PBEsol run on L21 MnCo₂Al, +2.4% biaxial strain in the (111) plane, other dimensions held finished: D(E) averaged from about 0.2 eV below to about 0.2 eV above E_F = 0.589 states/eV per atom, average Fermi velocity = 1.592 10⁵ m/s, spin polarisation of the electronic states near the Fermi level = 73.15 %, maximum local spin moment = 2.666 Bohr magnetons, energy relative to the unstrained structure = 20.21 meV atom⁻¹, average in-plane stress (σ_xx + σ_yy)/2 (tensile > 0) = 11.36 GPa
BLYP+SOC run on rhombohedral LaPt₂Ga in R3̄m finished: D(E) averaged from about 0.2 eV below to about 0.2 eV above E_F = 0.521 states/eV per atom, average Fermi velocity = 5.147 10⁵ m/s
r2SCAN+D3(BJ) run on tetragonal SeO₂ in P4₂/mbc, -3% biaxial strain in the (001) plane finished: volume per atom = 13.8 Å³/atom [lab value: unstrained SeO2 (P42/mbc): volume = 14.75 Å³/atom (286 K, diffraction)]
LDA run on InAl3As4 in I-42m, on the lattice of InAl3P4 finished: calculated smallest direct gap = 1.361 eV
r2SCAN run on trigonal AgZn₂ in P3̄m1 finished: minimum optical phonon frequency ω_min at the Γ point (imaginary modes negative) = 73.29 cm^-1
M08-HX run on cubic Ba₂AuSb in Fm3̄m, +1.5% biaxial strain in the (001) plane finished: calculated energy band gap = 2.73 eV
optB88-vdW run on CdMgS2 in Pmn21, -1.2% uniaxial strain along [001] finished: energy relative to the unstrained structure = 0.305 meV atom⁻¹, uniaxial stress σ (positive in tension) = -0.310 GPa
r2SCAN run on tetragonal Co₄Ge in I4/m finished: D(E) averaged from about 0.4 eV below to about 0.4 eV above E_F = 0.737 states/eV per atom, spin polarisation of the electronic states near the Fermi level = -55.13 %, frequency of the highest optical mode at Γ in the computed cell = 266.0 cm^-1, maximum local spin moment = 1.737 Bohr magnetons
r2SCAN run on Cu2AuIn in P4/mmm finished: minimum optical phonon frequency ω_min at the Γ point (imaginary modes negative) = 57.56 cm^-1
r2SCAN run on cubic Y₃InO in Pm3̄m (remark: without LO-TO splitting) finished: highest optical phonon frequency at Γ = 385 cm^-1
HSE06 run on tetragonal KBaAgVSe₄ in I4̄ finished: net magnetization = 0.12 μB/atom
r2SCAN run on W5Nb3 in P-4m2 finished: ρ_ab (phonon-limited, 300 K) = 53.43 micro-ohm cm, ρ_ph(300 K) along c = 50.08 micro-ohm cm, electron-phonon coupling constant λ = 0.790, electronic mean free path ℓ at 300 K = 2.777 nm
r2SCAN run on tetragonal Ta₂W₂Cu in I4/mmm finished: D(E) averaged from about 0.4 eV below to about 0.4 eV above E_F = 0.613 states/eV per atom, frequency of the highest optical mode at Γ in the computed cell = 209.5 cm^-1
PET-OMAD-S+D3(BJ) (machine-learned potential) run on trigonal Mg₄PbSiO₈ in P3m1 (remark: doubtful: the cell is unstable against strain in DFT) finished: modulus of rigidity (Hill average) = 43.53 GPa, VRH Young's modulus = 115.4 GPa, elastic tensor component C11 = 151.4 GPa, elastic tensor component C12 = 83.33 GPa, elastic tensor component C13 = 62.97 GPa, elastic tensor component C33 = 295.5 GPa
PET-MAD-S 1.6 (machine-learned potential) run on SrCa3S4 in Cmmm finished: ΔH_f = -2.48 eV per atom
PBEsol run on trigonal KSrTlCl₆ in P312 (remark: without LO-TO splitting) finished: highest optical phonon frequency at Γ = 236 cm^-1